At the HSE06 hybrid DFT level, Cs2HgI4 [P21/m] shows a calculated min. direct gap of 2.96 eV.
At the HSE06 hybrid DFT level, K2NbO3(OH) [Cm] shows a calculated min. direct gap of 3.82 eV.
According to HSE06 hybrid DFT, Rb2Al2Se3S [Cm] has a calculated min. direct gap of 3.94 eV.
Experimentally, BiOBr (P4/nmm) has a smallest direct gap of 3.0 eV (293 K, optical absorption). At the GGA-PBE level, tetragonal BiOBr shows a calculated min. direct gap of 2.71 eV.
According to HSE06 hybrid DFT, Tl2O [R-3m] has a calculated min. direct gap of 1.13 eV.
According to HSE06 hybrid DFT, Sr2TmNbO6 [Imm2] (remark: 4f levels left out) has a calculated min. direct gap of 4.60 eV.
At the HSE06 hybrid DFT level, Tl2BiInS4 [C2/c] shows a calculated min. direct gap of 1.83 eV.
At the HSE06 hybrid DFT level, LiIrTe2 [P-3m1] shows a calculated min. direct gap of 1.01 eV.
At the r2SCAN+U level, Na4FeO2F3 [R-3m] shows a calculated min. direct gap of 2.82 eV.
At the HSE06 hybrid DFT level, KWSbO6 [Cmc21] shows a calculated min. direct gap of 3.90 eV.
At the r2SCAN+rVV10 level, Cs2MgI2Br2 [I4/mmm] shows a calculated min. direct gap of 3.88 eV.
In experiments on HfSe2 (P-3m1), the smallest direct gap is 2.02 eV (1T, reflectivity). At the r2SCAN meta-GGA level, 1T-HfSe2 shows a calculated min. direct gap of 1.80 eV.
At the r2SCAN meta-GGA level, CuZn2AlTe4 [I-42m] shows a calculated min. direct gap of 1.64 eV.
According to r2SCAN+rVV10, LiCaAs [Pnma] has a calculated min. direct gap of 1.48 eV.
At the HSE06 hybrid DFT level, Rb2PdICl5 [I4mm] shows a calculated min. direct gap of 1.77 eV.
At the r2SCAN+rVV10 level, NaCrS2 [P-3m1] shows a calculated min. direct gap of 2.06 eV.
At the HSE06 hybrid DFT level, RbLaSe2 [R-3m] shows a calculated min. direct gap of 3.38 eV.
According to HSE06 hybrid DFT, LiAl(SO4)2 [P-4] has a calculated min. direct gap of 7.83 eV.
At the r2SCAN meta-GGA level, K5ScO2F4 [P-3m1] shows a calculated min. direct gap of 4.65 eV.
According to HSE06 hybrid DFT, Lu2SbS3Br3 [P21/m] has a calculated min. direct gap of 2.71 eV.
At the HSE06 hybrid DFT level, SrCaI4 [P2/m] shows a calculated min. direct gap of 4.55 eV.
According to HSE06 hybrid DFT, Lu2S3 [Pnma] has a calculated min. direct gap of 1.42 eV.
According to r2SCANh, LaScSe3 [Pnma] has a calculated min. direct gap of 2.26 eV, a crystallographic density Dx of 5.40 g/cm^3 and an energy above the lowest-energy combination of other phases of -10 meV per atom.
According to HSE06 hybrid DFT, NaTlCdTe2 [I-4m2] has a calculated min. direct gap of 1.95 eV.